Computed values

Calculations on Li2PdGa intermetallic [F-43m] with MACE-MPA-0 (machine-learned potential) yield a lowest optical phonon at the zone centre (negative if imaginary) of 138.8 cm⁻¹.
With r2SCAN meta-GGA, we obtain for PbSn intermetallic [R-3m] (initially R3m) a volume of 31.0 Å³/atom.
Calculations on the gold strontium hydride AuSrH3 [Pm-3m] with PET-OMat-S (machine-learned potential) yield a longitudinal speed of sound in a polycrystal of 3.695 km/s, a transverse speed of sound in a polycrystal of 1.751 km/s and an elastic Debye temperature of 253.0 K.
Calculations on the strontium zirconium tin oxide Sr2ZrSnO6 [I4/m] with DFT (PBE) (remark: doubtful) yield a hole mass (harmonic mean over directions) of 2.549 m_e.
With DFT (PBEsol), we obtain for Ruddlesden-Popper Sr2SnO4 [I4/mmm] (under biaxial strain of +2.4% in the (100) plane, other dimensions fixed) a lowest optical phonon at the zone centre (negative if imaginary) of 57.63 cm⁻¹.
Calculations on the niobium aluminum carbide Nb2Al3C4 [P6_3/mmc] with DFT (PBEsol) yield a volume of 11.1 Å³/atom.
Calculations on cubic CuRh2O4 (-0.5% (001) biaxial strain) with DFT (PBEsol) yield a theoretical band gap of 0.00 eV.
With PBE+D3(BJ), we obtain for HgInSSe [P-6m2] a volume of 27.3 Å³/atom.
With PBE+U, we obtain for BaLaFe4O7 [P63mc] a volume of 15.8 Å³/atom.
Calculations on a sheet of W3Se5S with DFT (PBEsol) yield a lattice constant a of 5.629 Å, a mean distance to the nearest neighbour of 2.468 Å, a height between the outermost atoms of 3.398 Å, a shortest distance from S to its first shell of neighbours of 2.395 Å and a longest distance from S to its first shell of neighbours of 2.395 Å.
With DFT (PBEsol), we obtain for wurtzite CdTe an elastic constant C33 of 71.52 GPa, an elastic constant C44 of 11.80 GPa, a Poisson's ratio (Hill average) of 0.352, a longitudinal speed of sound in a polycrystal of 3.219 km/s, a transverse speed of sound in a polycrystal of 1.540 km/s and an elastic Debye temperature of 158.8 K. Experimentally, CdTe (F-43m) has a Poisson's ratio of 0.4. Experimentally, CdTe (phase not stated) has a Debye temperature of 158 K (bulk value). Experimentally, CdTe (zincblende, F-43m) has a longitudinal speed of sound of 3.4 km/s (300 K) and a transverse speed of sound of 1.7 km/s (300 K).
With LAK, we obtain for anti-CdI2-type Ti2O [P-3m1] (at 4 GPa) a density of states within about 0.2 eV of the Fermi level of 0.309 states/eV per atom and a mean Fermi velocity of 4.226 10⁵ m/s.
With r2SCAN meta-GGA, we obtain for the cobalt iridium silicide Co3IrSi8 [C2/m] an energy of formation of -0.43 eV/atom.
With DFT-LDA, we obtain for the copper gallium sulfide CuGaS2 [P3m1] an energy of formation of -0.64 eV/atom.
With DFT (PBE), we obtain for RuCo2 intermetallic [C2/m] a mean distance from the Ru site to its 12 nearest neighbours of 2.572 Å.
Calculations on ScZnAlC2 [P-4m2] (at 6 GPa) with DFT (PBEsol) yield a lattice constant a of 3.599 Å, a lattice constant c of 4.864 Å, a density of 4.253 g/cm³, a mean distance to the nearest neighbour of 2.171 Å, a shortest distance from Zn to its first shell of neighbours of 2.170 Å and a longest distance from Zn to its first shell of neighbours of 2.545 Å.
With DFT (PBE), we obtain for TeMoO6 [Amm2] (at 6 GPa) (remark: doubtful) a density of states within about 0.2 eV of the Fermi level of 0.053 states/eV per atom.
With r2SCAN meta-GGA, we obtain for Cu2PdSn intermetallic [P2_1/m] a density of states within about 0.2 eV of the Fermi level of 0.340 states/eV per atom.
Calculations on simple cubic As with SCAN yield a volume of 19.5 Å³/atom. In the lab, As (R-3m) shows a volume of 21.33 Å³/atom (78 K, diffraction).
Calculations on ZnHgSSe [Pmm2] (-1.5% biaxial strain in the (001) plane) with r2SCAN meta-GGA yield a longest distance from Zn to its first shell of neighbours of 2.448 Å and a strain normal to the (001) plane of 1.971 %.
With DFT (PBEsol), we obtain for Zn4SeTe3 [P-4m2] a theoretical smallest direct gap of 1.067 eV.
Calculations on the hafnium zirconium sulfide Hf2ZrS6 [C2/m] (-0.5% (001) biaxial strain) with PBE+D3(BJ) yield a theoretical band gap of 0.74 eV.
Calculations on AlBNSb [Cm] with vdW-DF-cx yield a volume of 15.9 Å³/atom.
With AM05, we obtain for a two-dimensional (2D) nanosheet of zirconium selenide ZrSe2 (remark: doubtful: it includes the strain energy of another functional's geometry) an energy of formation of -1.35 eV/atom.
Calculations on W4Se5Te3 [P3m1] (-2.4% biaxial strain in the (0001) plane) with PBE+D3(BJ) yield a lattice constant a of 3.279 Å, a lattice constant c of 26.53 Å, a density of 10.17 g/cm³, a mean distance to the nearest neighbour of 2.574 Å, a shortest distance from Se to its first shell of neighbours of 2.527 Å and a longest distance from Se to its first shell of neighbours of 2.537 Å.
Calculations on Mg3Zn5O8 [Pm] (+2% biaxial strain in the (001) plane) with DFT (PBE) yield a theoretical band gap of 1.53 eV.
With DFT (PBEsol), we obtain for ScBN2 [R3m] (in the unit cell of GaBN2) a mean distance to the nearest neighbour of 1.630 Å and a mean distance from the Sc site to its 4 nearest neighbours of 1.920 Å.
With PET-MAD-S 1.6+D3(BJ) (machine-learned potential), we obtain for vacancy-ordered double perovskite Cs2PdBr6 [Fm-3m] (remark: without LO-TO splitting) a top optical phonon of 252 cm-1. In the lab, Cs2PdBr6 (Fm-3m) shows a highest zone-centre phonon of 255 cm⁻¹ (powder, far-infrared ATR peak).
Calculations on Ti2MoNbRu4 intermetallic [Pmmm] with r2SCAN meta-GGA yield a density of states within about 0.2 eV of the Fermi level of 0.783 states/eV per atom.
Calculations on the yttrium scandium aluminum nitride YScAlN3 [Imm2] with DFT (PBEsol) yield a density of 4.905 g/cm³, a mean distance to the nearest neighbour of 2.153 Å, a lattice constant a of 3.142 Å, a lattice constant b of 4.630 Å, a lattice constant c of 9.442 Å and a mean distance from the Al site to its 6 nearest neighbours of 2.189 Å.
With DFT (PBE), we obtain for a two-dimensional (2D) nanosheet of tin selenide SnSe a theoretical smallest direct gap of 1.226 eV.
With r2SCAN+D3(BJ), we obtain for Li2O [Fm-3m] (remark: doubtful) a lowest optical phonon at the zone centre (negative if imaginary) of 489.7 cm⁻¹.